Calculated properties

Task: estimate the LAK result for hexagonal NbTi3O8 (P6_3mc, #186) (remark: doubtful: it includes the strain energy of another functional's geometry).
Answer: formation enthalpy -3.11 eV atom⁻¹

Task: estimate the CHGNet 0.3.0 (machine-learned potential) result for rhombohedral ordered Ta0.25Nb0.75Co2 (R3m, #160) (biaxial ε_∥ = -3%, (0001) plane).
Answer: strain energy 18.68 meV per atom and mean in-plane normal stress in the tension-positive convention -8.832 GPa

Task: estimate the MACE-MPA-0 (machine-learned potential) result for In2AlAs2Sb (P3m1) (-2.4% biaxial strain in the (0001) plane, other dimensions held).
Answer: lowest Γ-point phonon frequency excluding acoustic modes (imaginary reported as negative) 28.18 cm⁻¹

Q: What does r2SCAN give for tetragonal CuMn5O8 (I-4m2, #119)?
A: The maximum spin magnetic moment on a single atom is 4.420 Bohr magnetons.

Q: What does PET-OMAD-S (machine-learned potential) give for SnGeTe2 (P4/mmm)?
A: The formation enthalpy is -0.17 eV atom⁻¹.

Task: estimate the HSE06@PBE result for perovskite calcium hafnium oxide.
Answer: theoretical minimum direct band gap 6.468 eV

Task: estimate the PBE result for monoclinic Cu6SbAsS8 (Pm, #6) (biaxial ε_∥ = -1.2%, (100) plane).
Answer: longest Cu bond length in the first coordination shell 2.318 Å and ε_zz (z normal to the (100) plane) 0.738 %

Q: What does PBEsol give for tetragonal Zn3S2Se (I-4m2, #119) (-1.5% equibiaxial strain in (001), other strain components zero)?
A: The theoretical energy gap is 1.81 eV.

Q: What does WC give for trigonal ordered NiS0.5Se0.5 (P3m1, #156)?
A: The mean density of states in a window of roughly ±0.2 eV centred on E_F is 0.835 states/eV per atom and the average band velocity magnitude at E_F is 4.041 10⁵ m/s.

Q: What does PBE+U give for orthorhombic GdAuAs2 (Cmce, #64)?
A: The magnetic moment is 0.00 Bohr magnetons per atom.

Q: What does PET-OMAD-S (machine-learned potential) give for monoclinic ordered NbAs0.5P0.5 (Cm, #8) (-2% axial strain in the [100] direction)?
A: The strain energy is 3.529 meV per atom and the applied uniaxial stress (σ > 0 for tension) is -3.437 GPa.

Task: estimate the PBEsol result for monoclinic HfZr2MoN4 (C2/m, #12).
Answer: formation enthalpy -1.61 eV atom⁻¹

Task: estimate the PBE result for orthorhombic Zn3Ge3P4F4 (Imm2, #44) (at 3 GPa).
Answer: cell volume per atom 17.3 Å³ per atom

Q: What does PBEsol give for RuO2 (P42/mnm) (+2% biaxial strain in the (001) plane)?
A: The ε_zz (z normal to the (001) plane) is -1.557 %.

In experiments on InSe (γ, R3m) at ambient pressure, the band gap is 1.29 eV.
Task: estimate the PBE+D3(BJ) result for gamma-InSe (R3m) (at 4.5 GPa).
Answer: theoretical energy gap 0.55 eV

Q: What does CHGNet 0.3.0 (machine-learned potential) give for tetragonal Hf2ZrO6 (I4/mmm, #139) (at 4 GPa)?
A: The cell volume per atom is 10.9 Å³ per atom.

Q: What does PET-MAD-S 1.6 (machine-learned potential) give for orthorhombic ordered Cs0.75Rb0.25F (Cmmm, #65)?
A: The cell volume per atom is 26.0 Å³ per atom.

Task: estimate the PW91 result for tetragonal LuBiO3 (I4/mcm, #140) (remark: doubtful: it includes the strain energy of another functional's geometry).
Answer: formation enthalpy -1.63 eV atom⁻¹

Q: What does LDA give for rhombohedral Mg2SnGeO6 (R3, #146)?
A: The hole effective mass (harmonic mean over directions) is 1.855 m_e.

Q: What does PBE give for D022 titanium trialuminide (I4/mmm, #139)?
A: The mean density of states in a window of roughly ±0.2 eV centred on E_F is 0.441 states/eV per atom and the average band velocity magnitude at E_F is 4.587 10⁵ m/s.

Experimentally, unstrained TaN (P-6m2) has a volume of 10.78 Å³/atom (diffraction).
Task: estimate the LAK result for theta-tantalum(III) nitride (P-6m2, #187) (biaxial ε_∥ = -2%, (0001) plane).
Answer: cell volume per atom 10.7 Å³ per atom

Q: What does PBE give for CdI2-type rhodium ditelluride (biaxial ε_∥ = +2.4%, (0001) plane)?
A: The mean density of states in a window of roughly ±0.2 eV centred on E_F is 0.545 states/eV per atom, the average band velocity magnitude at E_F is 6.382 10⁵ m/s, the strain energy is 11.38 meV per atom and the mean in-plane normal stress in the tension-positive convention is 2.655 GPa.

Task: estimate the PET-OMat-S (machine-learned potential) result for trigonal ordered K0.5Na0.5Cl (P-3m1, #164) (biaxial ε_∥ = -0.75%, (0001) plane).
Answer: strain energy 0.391 meV per atom and mean in-plane normal stress in the tension-positive convention -0.310 GPa

Measurements on PdMn (CuAuI type, P4/mmm) find an ordered moment of 4.4 μB (for Mn, 298 K, neutron diffraction).
Q: What does PBEsol give for L10 PdMn (P4/mmm) (remark: not the ground state)?
A: The mean density of states in a window of roughly ±0.2 eV centred on E_F is 0.359 states/eV per atom, the average band velocity magnitude at E_F is 6.422 10⁵ m/s, the spin polarisation of the electronic states near the Fermi level is -30.35 % and the maximum spin magnetic moment on a single atom is 4.238 Bohr magnetons.